Computed values

AlYGaSn [Pmmm] / r²SCAN+rVV10 / mean Fermi velocity: 7.485 10⁵ m/s
InZn [Fd-3m] / DFT (LDA) (remark: doubtful) / mean Fermi velocity: 13.34 10⁵ m/s
AgAl [Cmcm] / HISS+SOC (remark: doubtful) / mean Fermi velocity: 12.84 10⁵ m/s
Rh3Cu [P4/mmm] / hybrid DFT (HSE06) (remark: doubtful) / mean Fermi velocity: 5.991 10⁵ m/s
Ti2S [P-3m1], cell parameters taken from Zr2S / HSE12+SOC (remark: doubtful) / mean Fermi velocity: 2.306 10⁵ m/s
Hf2SiGe [Amm2] / LAK (remark: doubtful) / mean Fermi velocity: 4.700 10⁵ m/s
CsCl-type FeSi, under biaxial strain of -2% in the (110) plane / DFT-PBEsol / mean Fermi velocity: 1.703 10⁵ m/s / energy relative to the unstrained cell: 12.13 meV/atom / mean in-plane stress, positive in tension: -10.12 GPa
ZnYGaSn [Pmmm] / DFT (LDA) (remark: doubtful) / mean Fermi velocity: 6.453 10⁵ m/s
PtGe [P4/nmm] / DFT-PBEsol (remark: doubtful) / mean Fermi velocity: 8.163 10⁵ m/s
Cu2GaSi [P4/mmm], cell parameters taken from Ni2GaSi / SCAN+rVV10 (remark: doubtful) / mean Fermi velocity: 8.905 10⁵ m/s
ZrTiAgIn [P4mm], on the lattice of ZrTiCuIn / rSCAN (remark: doubtful) / mean Fermi velocity: 3.408 10⁵ m/s
Sn3C [R-3m] / AM05 (remark: doubtful) / mean Fermi velocity: 9.813 10⁵ m/s
W2CuGa [Pmmm] / DFT (r2SCAN) (remark: doubtful) / mean Fermi velocity: 5.853 10⁵ m/s
W3Cr [Fm-3m] / AM05 (remark: doubtful) / mean Fermi velocity: 3.914 10⁵ m/s
ZrPtCu2 [P4/mmm] / SCAN (remark: doubtful) / mean Fermi velocity: 3.034 10⁵ m/s
TaW2Ru [F-43m] / vdW-DF (remark: doubtful) / mean Fermi velocity: 3.827 10⁵ m/s
VZn [P2_1/m], cell parameters taken from VCu / DFT-PBEsol (remark: doubtful) / mean Fermi velocity: 2.749 10⁵ m/s
Ni2PdIn [P4/mmm], cell parameters taken from Ni2AuIn / DFT-PBEsol (remark: doubtful) / mean Fermi velocity: 2.317 10⁵ m/s
VPt3 [Pm-3m], -1% uniaxial strain along [111] / MN15-L (remark: doubtful) / mean Fermi velocity: 2.937 10⁵ m/s
YGaGe2 [P4/mmm] / MS-B86bl (remark: doubtful) / mean Fermi velocity: 7.782 10⁵ m/s
BaLa [P-3m1], cell parameters taken from BaSr / HSE03+SOC (remark: doubtful) / mean Fermi velocity: 1.627 10⁵ m/s
MgLaAl2 [P4/mmm] / DFT (r2SCAN) (remark: doubtful) / mean Fermi velocity: 5.959 10⁵ m/s
NbCu2 [I4/mmm] / hybrid DFT (HSE06) (remark: doubtful) / mean Fermi velocity: 6.144 10⁵ m/s
Zr2TiAg [P4/mmm], on the lattice of Zr2TiCu / DFT (r2SCAN) (remark: doubtful) / mean Fermi velocity: 3.080 10⁵ m/s
ScInCdAl [Pmmm] / DFT (r2SCAN) (remark: doubtful) / mean Fermi velocity: 7.801 10⁵ m/s
Mg2ZrIn [P4/mmm] / HISS (remark: doubtful) / mean Fermi velocity: 5.388 10⁵ m/s
NbS [P6_3/mmc], starting from the wurtzite structure / DFT-PBEsol / mean Fermi velocity: 3.693 10⁵ m/s / Drude plasma energy (mean over directions): 5.743 eV / Drude plasma energy (in the basal plane): 4.802 eV / Drude plasma energy (along c): 7.269 eV / resistivity times mean free path, ρλ (mean over directions): 7.800 10⁻¹⁶ Ω m² / resistivity times mean free path, ρλ (in the basal plane): 10.12 10⁻¹⁶ Ω m²
B19 TiAu [Pmma], +1.5% biaxial strain in the (001) plane, other dimensions held / DFT (r2SCAN) / mean Fermi velocity: 3.668 10⁵ m/s / spin polarisation near the Fermi level: 5.76 % / largest spin moment on one atom: 1.038 μB / energy relative to the unstrained cell: 7.274 meV/atom / mean in-plane stress, positive in tension: 4.375 GPa [lab value: TiAu (Pmma): ordered moment 0.15 μB (for Ti, at 2 K, by neutron diffraction, on a polycrystal)]
TaHfMoRh [P4mm] / DFT-PBEsol (remark: doubtful) / mean Fermi velocity: 3.255 10⁵ m/s
Sr2CuAl [R3m] / hybrid DFT (HSE06) (remark: doubtful) / mean Fermi velocity: 3.848 10⁵ m/s
AgGa2Ge [P4/mmm] / rVV10 (remark: doubtful) / mean Fermi velocity: 11.21 10⁵ m/s
Hf2VAu [P4/mmm] / DFT-PBEsol / mean Fermi velocity: 3.230 10⁵ m/s / shear modulus (Hill average): 35.50 GPa / Young's modulus (Hill average): 98.67 GPa / elastic constant C11: 175.2 GPa / elastic constant C12: 146.4 GPa / elastic constant C13: 137.2 GPa